We ran r2SCAN on Ba3LaV2Mo2O12 in Pn-3m and found that its magnetic moment is 0.0 μB per atom. We ran r2SCAN, at 300 K with vibrations on pyrochlore gadolinium pyrogermanate and found that its equilibrium volume at 300 K (r2SCAN + phonons) is 11.51 Å3/atom. Experiment gives Gd2Ge2O7 (P1) a volume of 13.02 Å³/atom (diffraction). When AlSi in P-1 is calculated with time-dependent r2SCAN, the position of the main maximum of −Im(1/ε) in TD-DFT is 15.5 eV. We ran r2SCAN on a (11-20)-oriented Mg2SeS surface in R3m, No. 160 and found that its ionization energy is 6.4 eV. When BSb3N in P321, No. 150 is calculated with r2SCAN, for the best-conducting or the mean polarisation (remark: above a zero of ε1 at 0.41 eV that is too damped to count), the lowest plasmon energy (best-conducting or mean polarization) is 12.04 eV. We ran r2SCAN on a (0001)-oriented ScTi2B4C surface in R-3m, No. 166 and found that its surface energy σ is 3.5 J m-2. When Sn4As in R-3m, No. 166 is calculated with r2SCAN, the theoretical energy gap is 0.0 eV. When Ti3N2S2 in P-3m1, No. 164 is calculated with r2SCAN, the magnetic moment is 0.0 μB per atom. When a (01-12)-oriented Co2PtAl3 surface in P-3m1, No. 164 is calculated with r2SCAN, the surface energy σ is 1.9 J m-2. When Cd2Sn2SbP3 in C2 is calculated with r2SCAN's bands fitted to HSE06's (with spin-orbit coupling), the HSE06 band gap of the underlying bands, including spin–orbit coupling is 0.79 eV. We ran r2SCAN on Re14RuOs in P-6m2 and found that its magnetic moment is 0.0 μB per atom. We ran HSE06 on InAl4N5 in P21 and found that its ΔHf is -1.2 eV/atom. When AlTi(BO3)2 in P2/c, No. 13 is calculated with r2SCAN+U, quasi-harmonic to first order, the orientation-averaged CLTE at 300 K calculated with r²SCAN+U is 5.7 ppm/°C, the r²SCAN+U average coefficient of linear thermal expansion between 300 and 1000 K is 7.4 ppm/°C, the mean Grüneisen coefficient at 300 K using Hubbard-corrected r2SCAN is 1.18 and the thermal pressure coefficient (∂P/∂T)_V at 300 K (r2SCAN+U) is 3.32 MPa/K. When LiGa4As3Te2 in I-4m2, No. 119 (bands: hse06, direction: fastest, kelvin: 300, field: 100, length: 50, height: 0.18) is calculated with ensemble Monte Carlo (on r2SCAN's valleys corrected by HSE06, with an input set by hand) (remark: with an input chosen by hand), the electron drift mobility in the field direction from Monte Carlo simulation is 2800 cm² V⁻¹ s⁻¹. We ran r2SCAN on SrIn2N2 in R-3m and found that its magnetic moment is 0.0 μB per atom. We ran HSE06 on Tl2PbVO4 in Pnma, No. 62 (remark: without scattering by spins) and found that its κ_lat (a axis, 300 K, HSE06 BTE) is 0.45 W/m-K, its κL along b at 300 K (BTE, HSE06) is 1.63 W/m-K, its κL,c (300 K, BTE, HSE06) is 0.42 W/m-K, its Tr(κL)/3 of the isotope-pure crystal at 300 K from the phonon Boltzmann equation with HSE06 is 0.84 W/m-K and its HSE06 BTE lattice thermal conductivity κL in the best-conducting direction at 300 K is 1.63 W/m-K. We ran r2SCAN on NiPdO2 in R-3m, No. 166 and found that its modulus of rigidity is 67 GPa and its Young's modulus of elasticity is 181 GPa. When ZnSc8Ti9N18 in P-31m, No. 162 is calculated with r2SCAN, the magnetic moment is 0.0 μB per atom. When a (12-32)-oriented TaNb2Mo3 surface in P-3m1, No. 164 is calculated with r2SCAN, the WF is 3.9 eV. When Be2GeS4 in I-42m, No. 121 (temperature: 300, grain: 20) is calculated with HSE06, the κL,c (300 K, BTE, HSE06) is 33.49 W/m-K. When the (111) surface of InTaO3 in Fd-3m is calculated with r2SCAN, the surface energy σ is 1.0 J m-2. When antimony(III) oxide (Sb2O3) in Iba2, No. 45 (NSP calculation) is calculated with r2SCAN, the ΔHf is -1.4 eV/atom. In experiments on Sb2O3 (phase not stated), the formation enthalpy is -708.8 kJ/mol (298 K). We ran r2SCAN on LiAlC in Pnma, No. 62 and found that its density is 2.55 g/cc, its formation energy ΔEcp relative to the most competing phases is -60 meV per atom and its E_coh is 4.50 eV/atom. When FeScF5 in C2/c is calculated with r2SCAN+U, the magnetic moment is 0.0 μB per atom.